## rhombohedral Zn6Se5Te (R3)
PET-OMAD-S (machine-learned potential) results
isotropic shear modulus μ (Hill approximation): 26.47 GPa
E_VRH: 69.09 GPa
c11: 96.50 GPa
c12: 45.08 GPa
c13: 33.59 GPa
c33: 114.7 GPa

## tetragonal Ba2TiMnO6 (P4/mmm)
PET-OMat-S (machine-learned potential) results
remark: not the ground state
isotropic shear modulus μ (Hill approximation): 93.95 GPa
E_VRH: 229.2 GPa
c11: 227.7 GPa
c12: 87.14 GPa
c13: 85.83 GPa
c33: 255.9 GPa

## orthorhombic zirconium silicate (ZrSiO4) (Cmmm)
PBE results
isotropic shear modulus μ (Hill approximation): 120.5 GPa
E_VRH: 308.0 GPa
measured: ZrSiO4 (I41/amd): shear modulus 109.3 GPa (single crystal, 295 K, Voigt-Reuss-Hill average of measured adiabatic elastic constants); ZrSiO4 (zircon, I41/amd): Young's modulus 165 GPa (ceramic, 298 K)

## rhombohedral Bi2FeAlO6 (R3)
PET-OMat-S (machine-learned potential) results
remark: not the ground state
isotropic shear modulus μ (Hill approximation): 55.71 GPa
E_VRH: 144.0 GPa
c11: 243.8 GPa
c12: 115.6 GPa
c13: 47.10 GPa
c33: 172.4 GPa

## InAlPSb (Pmm2), on the lattice of InGaPSb
LDA results
isotropic shear modulus μ (Hill approximation): 31.74 GPa
E_VRH: 81.62 GPa
VRH Poisson's ratio: 0.286
longitudinal sound speed in the polycrystalline material: 4.767 km/s
isotropic aggregate VS: 2.610 km/s

## rhombohedral CoCuAl2 (R3m)
EAM (force field) results
remark: doubtful: it relaxed to a cell whose proportions differ from the given one's by over 8%
isotropic shear modulus μ (Hill approximation): 34.78 GPa
E_VRH: 92.19 GPa
c11: 138.1 GPa
c12: 63.06 GPa
c13: 57.94 GPa
c33: 158.2 GPa

## rhombohedral boron phosphide (BP) (R-3m)
LDA results
isotropic shear modulus μ (Hill approximation): 163.3 GPa
E_VRH: 372.4 GPa
c11: 416.7 GPa
c12: 70.96 GPa
c13: 40.31 GPa
measured: BP (F-43m): shear modulus 136 GPa, Young's modulus 324 GPa

## orthorhombic MgScB4 (Pmmm)
SevenNet-0 (machine-learned potential) results
isotropic shear modulus μ (Hill approximation): 80.63 GPa
E_VRH: 202.1 GPa